[r²SCAN+rVV10] Hg2CrF2 (space group P4/mbm): theoretical band gap with spin-orbit coupling = 0.00 eV
[r2SCAN] La₅Pd₂Au₅ (space group C2/m): theoretical band gap with spin-orbit coupling = 0.00 eV
[r2SCAN] Ba2Au6SnSb (space group C2/m): theoretical band gap with spin-orbit coupling = 0.00 eV
[HSE06] PtSc₆Se₅ (space group C2/m): theoretical band gap with spin-orbit coupling = 0.00 eV
[r2SCAN] Y₂Au₄Zn₃ (space group Cmce): theoretical band gap with spin-orbit coupling = 0.00 eV
[HSE06] K₄ZnU₃N₈ (space group R3̄m): theoretical band gap with spin-orbit coupling = 2.14 eV
[r²SCAN+rVV10] La₃CTe (space group Pnma): theoretical band gap with spin-orbit coupling = 0.00 eV
[r2SCAN] BaZnSn (space group P6̄m2): theoretical band gap with spin-orbit coupling = 0.00 eV
[HSE06] FrAu (space group Cmcm): theoretical band gap with spin-orbit coupling = 0.00 eV
[r2SCAN] Ti₃Pt₄Zn₂ (space group C2/m): theoretical band gap with spin-orbit coupling = 0.00 eV
[HSE06] CaYbC2Br (space group P-1): theoretical band gap with spin-orbit coupling = 0.00 eV
[r2SCAN] IrPtGe₂ (space group Pmn2₁): theoretical band gap with spin-orbit coupling = 0.00 eV
[HSE06] Tl3WO7 (space group Cmcm): theoretical band gap with spin-orbit coupling = 0.00 eV
[r2SCAN] Cu₄SnSb (space group F4̄3m): theoretical band gap with spin-orbit coupling = 0.00 eV
[r2SCAN] Hf₂Mn₂Si₂C (space group C2/m): theoretical band gap with spin-orbit coupling = 0.00 eV
[r2SCAN] Au₃P (space group Pmmn): theoretical band gap with spin-orbit coupling = 0.00 eV
[r²SCAN+rVV10] La₆Si₂AsI₃ (space group C2/m): theoretical band gap with spin-orbit coupling = 0.00 eV
[r²SCAN+rVV10] PtBi2 (space group P31m): theoretical band gap with spin-orbit coupling = 0.00 eV; vs measured: band gap = 0 eV (trigonal layered, metallic, no gap)
[r2SCAN] La₂FePt₃Ge₄ (space group P4̄m2): theoretical band gap with spin-orbit coupling = 0.00 eV
[r2SCAN] CaAu₂Zn₂Ga₂ (space group R3̄m): theoretical band gap with spin-orbit coupling = 0.00 eV
[r2SCAN] Hf5In3 (space group P4/mmm): theoretical band gap with spin-orbit coupling = 0.00 eV
[HSE06] InNbS₂ (space group P6₃/mmc): theoretical band gap with spin-orbit coupling = 0.00 eV
[r²SCAN+U] Rb₄PbCu₃F₁₂ (space group Im3̄m): theoretical band gap with spin-orbit coupling = 1.89 eV
[r2SCAN] FeNi₄Pt₃ (space group C2/m): theoretical band gap with spin-orbit coupling = 0.00 eV